Within rev-vdW-DF2, cubic tungsten diselenide (space group Pa-3, No. 205) is found to have a mass density of 9.473 g cm⁻³, an average nearest-neighbor distance of 2.552 angstrom, a lattice parameter along the a axis of 6.211 angstrom and a shortest interatomic distance involving W of 2.552 angstrom. Measurements on WSe2 (hexagonal, P63/mmc) find a density of 9 g/cm³. Within PBE, 19H-silicon carbide (space group P3m1, No. 156) is found to have a cell volume per atom of 10.5 Å³ per atom. Experimentally, SiC (P3m1) has a volume of 10.34 Å³/atom (diffraction).